With GGA-PBE, we obtain for Na2WS4 (space group Fd-3m) an energy of formation of -0.8 eV/atom.
With GGA-PBEsol, we obtain for CsKNiF6 (space group F-43m) (remark: without LO-TO splitting) a top optical phonon of 634 cm-1.
With WC, we obtain for Au2In2SnSb (space group Pmm2) a density of states within about 0.4 eV of the Fermi level of 0.388 states/eV per atom.
Calculations on ordered Si0.5Ge0.5 (space group P21) with GFN1-xTB (tight binding) yield a volume of 23 Å³/atom.
With PET-OMAD-S (machine-learned potential), we obtain for Pt4Zn3Ge3 (space group P2/m) a bulk modulus of 144 GPa.
With GGA-PBEsol, we obtain for MnCoPdNi (space group Pmmm) (-0.5% (001) biaxial strain) a net moment of 1.4 μB/atom.
With r2SCAN meta-GGA, we obtain for Pb3Zr2Se7 (space group I4/mmm) (remark: doubtful: it includes the strain energy of another functional's geometry) an energy of formation of -0.8 eV/atom.
With rev-vdW-DF2, we obtain for orthorhombic tin monoselenide (space group Pnma) (-2.4% (100) biaxial strain) a volume of 26 Å³/atom. In experiments on unstrained SnSe (Fm-3m), the volume is 27.27 Å³/atom (diffraction).
With PET-MAD-S 1.6 (machine-learned potential), we obtain for Sb2GaP2As (space group P3m1) (remark: doubtful: it relaxed to a cell whose proportions differ from the given one's by over 8%) a lowest optical phonon at the zone centre (negative if imaginary) of -25.81 cm⁻¹.
With GW (G0W0 from PBE), we obtain for perovskite barium tin oxide a calculated band gap of 2.3 eV. Experimentally, it has a band gap of 3.1 eV (perovskite).
Calculations on Ti2AlSn (space group P63/mmc) with PET-OMat-S (machine-learned potential) yield a lowest optical phonon at the zone centre (negative if imaginary) of 34.82 cm⁻¹.
With PET-OMAD-S (machine-learned potential), we obtain for ZnSnN2 (space group Cm) an energy relative to the Pna21 order of 106.8 meV/atom.
Calculations on LaCo2As2 (space group I4/mmm) with GGA-PBE yield a resistivity times mean free path, ρλ (mean over directions) of 14.19 10⁻¹⁶ Ω m², a resistivity times mean free path, ρλ (in the basal plane) of 17.06 10⁻¹⁶ Ω m² and a resistivity times mean free path, ρλ (along c) of 10.62 10⁻¹⁶ Ω m².
With GFN1-xTB (tight binding), we obtain for CuPt-ordered Ga2PAs (space group R3m) a volume of 23 Å³/atom.
With HSE06@PBE, we obtain for KYHf2O6 (space group P4/mmm) a calculated band gap of 4.9 eV.
Calculations on TlScS2 (space group P63/mmc) (+1% (0001) biaxial strain) with DFT-LDA yield a volume of 22 Å³/atom.